DFT results

Task: estimate the BEEF-vdW result for Ti4SnGeAs2Te4 in #121 (6 GPa).
Answer: volume 20 Å³ per atom

Q: What does GFN1-xTB (tight binding) give for Al4PAs2Sb in P-42m?
A: The volume is 22 Å³ per atom.

When CsNaSe (P4/nmm) is measured, the volume is 33.56 Å³/atom (diffraction).
Task: estimate the r²SCAN result for CsNaSe in P-6m2.
Answer: volume 36 Å³ per atom

Task: estimate the HSE06 result for LaNiAs in #194.
Answer: volume 20 Å³ per atom

Task: estimate the PBEsol result for Hf2ZrAu3Ag3Zn3 in #44.
Answer: volume 17 Å³ per atom

Task: estimate the LDA result for NaPCO in #148.
Answer: volume 15 Å³ per atom

Task: estimate the WC result for YAg2Zn2 in #139 ((110) plane strained biaxially by -1.2%).
Answer: volume 18 Å³ per atom

Task: estimate the PBEsol result for ZnN6 in #5.
Answer: volume 14 Å³ per atom

Q: What does PBEsol+D3(BJ) give for NaLiTeO4 in #82 (uniaxially strained by +2.4% along [110])?
A: The volume is 15 Å³ per atom.

Q: What does PBEsol give for InGa3S2Te4 in P1?
A: The volume is 29 Å³ per atom.

As measured, unstrained AlAs (F-43m) has a volume of 22.67 Å³/atom (diffraction).
Task: estimate the r²SCAN result for aluminium arsenide in #136 (uniaxially strained by -1.2% along [110]).
Answer: volume 24 Å³ per atom

Q: What does r²SCAN give for In5Ga2As7 in #119?
A: The volume is 27 Å³ per atom.

Q: What does SG4 give for BaCuAlSi2 in I-4m2 (+0.8% uniaxial strain along [001])?
A: The volume is 19 Å³ per atom.

In experiments on TaO2 (I41/a), the volume is 11.31 Å³/atom (diffraction).
Q: What does PBEsol give for rutile tantalum(IV) oxide in #136?
A: The volume is 12 Å³ per atom.

Q: What does PBEsol give for ordered YTe0.5Se1.5 in #115?
A: The volume is 24 Å³ per atom.

Q: What does rVV10 give for InGeS3 in #162?
A: The volume is 24 Å³ per atom.

Q: What does MACE-MPA-0 (machine-learned potential) give for HfTiO4 in I-4m2?
A: The volume is 13 Å³ per atom.

Task: estimate the PBEsol result for Mo2Al in #194.
Answer: volume 15 Å³ per atom

Q: What does r²SCAN give for KSePS in #9?
A: The volume is 29 Å³ per atom.

Q: What does PET-OMat-S (machine-learned potential) give for YScGe in #129?
A: The volume is 23 Å³ per atom.

Q: What does SG4 give for InAl2N3 in #164?
A: The volume is 10 Å³ per atom.

Task: estimate the PBEsol result for RbMgCuSe2 in #67.
Answer: volume 26 Å³ per atom

Q: What does PET-OMat-S (machine-learned potential) give for Ta2PtGa3 in #166?
A: The volume is 16 Å³ per atom.

Q: What does r²SCAN give for Cr3Co6In2Ga in #71?
A: The volume is 13 Å³ per atom.

Q: What does PET-MAD-S 1.6 (machine-learned potential) give for ordered TiIn0.2Al0.8 in #123?
A: The volume is 17 Å³ per atom.

Q: What does HSEsol give for Lu3FeSb in #221?
A: The volume is 24 Å³ per atom.

Q: What does MACE-MPA-0 (machine-learned potential) give for ordered AgIn2.5Al0.5 in #139?
A: The volume is 23 Å³ per atom.

Q: What does r²SCAN+SOC give for LaAuAl5 in P4/mmm?
A: The volume is 20 Å³ per atom.

Task: estimate the BEEF-vdW result for Lu3AsS2 in P-3m1.
Answer: volume 21 Å³ per atom

Task: estimate the optB88-vdW result for Lu2B2O4SeS in Cm.
Answer: volume 18 Å³ per atom

Q: What does PET-MAD-S 1.6 (machine-learned potential) give for ordered PtSe0.5S0.5 in #69?
A: The volume is 20 Å³ per atom.

Q: What does optB88-vdW give for Pd2In in #227?
A: The volume is 18 Å³ per atom.